First-principles data

compound; symmetry; case; functional; remark; result; lab value
CaCu6Ge2; P4/mmm; -; BLYP; -; density of states within about 0.2 eV of the Fermi energy 0.284 states/eV per atom; -
ordered TiTe0.5Se0.5; P-6m2, #187; -; r2SCAN; -; "ρ 6.537 g cm⁻³; average nearest-neighbor distance 2.660 angstrom; unit-cell parameter a 3.557 angstrom; lattice parameter c 7.009 angstrom; mean Ti-site bond distance (CN = 6) 2.701 angstrom"; -
ordered GeS0.25Se0.75; P4/mmm, #123; -; PBEsol; -; bulk modulus 68 GPa; -
Mn2Co3GaS8; R-3m; -; HSE06; not the ground state; formation energy from the elements -0.75 eV/atom; -
Cd2Zn4S2TeSe3; Cm; +2% uniaxial strain along [001], other dimensions held; HSE06; -; "calculated direct band gap 1.651 eV; energy relative to the unstrained structure 2.530 meV per atom; uniaxial stress σ (positive in tension) 1.864 GPa"; -
ordered Cs2Se0.25S0.25Te0.5; P2/m, #10; lattice parameters set to Rb8SeSTe2 values; HSE06; doubtful; hole eff. mass (directional harmonic avg.) 1.799 mₑ; -
Zr5Rh4Co; P4/mmm; on the lattice of Ti5Rh4Co; rMS-RPBEl; -; density of states within about 0.2 eV of the Fermi energy 0.829 states/eV per atom; -
In4Al3Sb7; R3m; R3m order with 29% unlike pairs; HSE06; -; calculated band-gap energy 0.94 eV; -
HgNaTe; C2/m, #12; -; PBEsol; doubtful; static dielectric constant κ 15.1; -
AlZnRhIr; P4222, #93; -; AM05; doubtful: it includes the strain energy of another functional's geometry; ΔE vs. F-43m order 2.204 meV per atom; -
SnO (tin monoxide); Cmce, #64; -; r²SCAN+rVV10; -; average volume per atom 17.6 Å³/atom; SnO (P4/nmm): volume = 18.13 Å³/atom (296 K, diffraction)
Sc4IrNi2Zn; R-3m; -; MACE-MPA-0 (machine-learned potential); -; "G_Hill 47.76 GPa; VRH-averaged elastic modulus E 124.7 GPa; C11 168.8 GPa; C12 76.15 GPa; C13 73.98 GPa; C33 174.8 GPa"; -
NaO (sodium peroxide); P63/mmc, #194; -; PBEsol+D3(BJ); -; average volume per atom 11.8 Å³/atom; NaO (P-62m): volume = 12.48 Å³/atom (diffraction)
Fe3CoPd4; P4/mmm; -; PBEsol; -; magnetic moment 1.49 μB per atom; -
Rh3Zn2Sb; P-3m1; -; rSCAN; -; density of states within about 0.2 eV of the Fermi energy 0.534 states/eV per atom; -
1T''-niobium ditelluride; -; under biaxial strain of +4.5% in the (010) plane, other dimensions fixed; PBEsol; -; "density of states within about 0.2 eV of the Fermi energy 0.425 states/eV per atom; energy relative to the unstrained structure 26.44 meV per atom; mean in-plane stress (negative in compression) 3.537 GPa"; -